Computed values

Within DFT (r2SCAN), Cs$_{2}$CrClBr$_{5}$ (space group I4mm) (+1.2% biaxial strain in the (001) plane) is found to have an average volume per atom of 33.6 Å³/atom.

Hf$_{4}$AgIn$_{3}$ (space group I4/mmm) (+3% biaxial strain in the (100) plane) was studied in PET-OMat-S (machine-learned potential), where its average volume per atom equals 21.5 Å³/atom.

Within MACE-MPA-0 (machine-learned potential), MgCd$_{3}$Se$_{3}$Te (space group Pmm2) is found to have an average volume per atom of 24.4 Å³/atom.

GdAg$_{2}$In (space group Pm$\bar{3}$m) was studied in DFT (PBEsol), where its average volume per atom equals 21.3 Å³/atom. Measurements on GdAg2In (Fm-3m) find a volume of 21.12 Å³/atom (diffraction).

MgLaAgSn$_{2}$ (space group I$\bar{4}$m2) was studied in DFT (PBEsol), where its average volume per atom equals 24.7 Å³/atom.

MgC$_{2}$ (space group P4$_{2}$/mnm) (+0.8% biaxial strain in the (001) plane) was studied in PET-OMAD-S (machine-learned potential), where its average volume per atom equals 12.8 Å³/atom.

Mg2ScWO6 (space group R3) (R3 order with 25% unlike pairs) was studied in PET-OMat-S (machine-learned potential), where its average volume per atom equals 11.4 Å³/atom.

Fe$_{3}$RhNi$_{8}$ (space group C2/m) was studied in DFT (PBEsol), where its average volume per atom equals 10.9 Å³/atom.